When orthorhombic Na2CuN (Pnma) is calculated with HSE, the formation energy per atom is 0.06 eV/atom.
When monoclinic (H3O)Li2(HF)2(HF2)F2 (P21/c) is calculated with r²SCAN+rVV10, the formation energy per atom is -2.00 eV/atom.
When orthorhombic RaI2 (Pnma) is calculated with r²SCAN+rVV10, the formation energy per atom is -2.06 eV/atom.
When orthorhombic TaIrSi (Pnma) is calculated with r²SCAN, the formation energy per atom is -0.88 eV/atom.
We ran r²SCAN on cubic PrMnCo4 (F-43m) and found that its formation energy per atom is 0.04 eV/atom.
When YSb2O4Cl (P4/mmm) is calculated with r²SCAN, the formation energy per atom is -2.20 eV/atom.
When LuHf2TaO8 (P1) is calculated with r²SCANh, the formation energy per atom is -3.64 eV/atom.
When α-CrF4 (P42/mnm) is calculated with r²SCAN+U, the formation energy per atom is -2.60 eV/atom. In the lab, CrF4 (P42/mnm) shows a formation enthalpy of -1203 kJ/mol (give or take 0.027, at 298 K, from gas-phase and heterogeneous equilibria).
When tetragonal Zn2SiTe4 (I-4) is calculated with r²SCAN, the formation energy per atom is -0.35 eV/atom.
When orthorhombic Np3Si4 (Cmmm) is calculated with r²SCAN, the formation energy per atom is -0.51 eV/atom.
We ran r²SCAN+U on triclinic NaCrTcO4 (P1) and found that its formation energy per atom is -2.04 eV/atom.
We ran r²SCAN on triclinic CuCd2(PO4)2 (P-1) and found that its formation energy per atom is -1.94 eV/atom.
When SrZn2SbAs (P3m1) is calculated with r²SCAN, the formation energy per atom is -0.69 eV/atom.
When NaBa3N (P63/mmc) is calculated with r²SCAN, the formation energy per atom is -0.39 eV/atom.
We ran r²SCAN+rVV10 on orthorhombic K2CuNbSe4 (Fddd) and found that its formation energy per atom is -1.08 eV/atom.
We ran r²SCAN on cubic Fe2TiAl (Fm-3m) and found that its formation energy per atom is -0.26 eV/atom.
When tetragonal Sr11Os4O24 (I41/a) is calculated with r²SCAN+rVV10, the formation energy per atom is -2.46 eV/atom.
When orthorhombic Cs5Ru2O9 (C2221) is calculated with r²SCAN, the formation energy per atom is -1.39 eV/atom.
When U4As3S5 (P-42m) is calculated with r²SCAN, the formation energy per atom is -1.50 eV/atom.
When TaWB2O8 (I-4m2) is calculated with r²SCAN, the formation energy per atom is -2.59 eV/atom.
When monoclinic Pm4Lu2O9 (C2/m) is calculated with r²SCAN, the formation energy per atom is -3.74 eV/atom.
When orthorhombic RbOH (Cmc21) is calculated with r²SCAN+rVV10, the formation energy per atom is -1.46 eV/atom. As measured, RbOH (P21/m) has a formation enthalpy of -101.99 kcal/mol, or -1.4742 eV/atom.
When orthorhombic CoOF (Pmmn) is calculated with r²SCAN+U+rVV10, the formation energy per atom is -1.51 eV/atom.
We ran GGA-PBE on MgS2O7 (C2/c) and found that its formation energy per atom is -1.62 eV/atom.
When monoclinic AlCr2SeCl5 (Cm) is calculated with r²SCAN+rVV10, the formation energy per atom is -1.36 eV/atom.
When orthorhombic MgB2C2 (Pnnm) is calculated with HSE, the formation energy per atom is -0.17 eV/atom.
When ThCr2Si2-type TlCo2S2 is calculated with GGA-PBE, the formation energy per atom is -0.35 eV/atom.
When trigonal Tl2Se (P-3m1) is calculated with rev-vdW-DF2, the formation energy per atom is -0.34 eV/atom. Experiment gives Tl2Se (phase not stated) a formation enthalpy of -94.1 kJ/mol (298.15 K).
When NbTe3 (Cmcm) is calculated with rev-vdW-DF2, the formation energy per atom is -0.37 eV/atom.
When orthorhombic FeRhAs (Pnma) is calculated with r²SCAN, the formation energy per atom is -0.19 eV/atom.
When defect chalcopyrite CdGa2Se4 (I-4) is calculated with r²SCANh, the formation energy per atom is -0.79 eV/atom.
When cubic Rb2PtI6 (Fm-3m) is calculated with r²SCAN, the formation energy per atom is -0.92 eV/atom.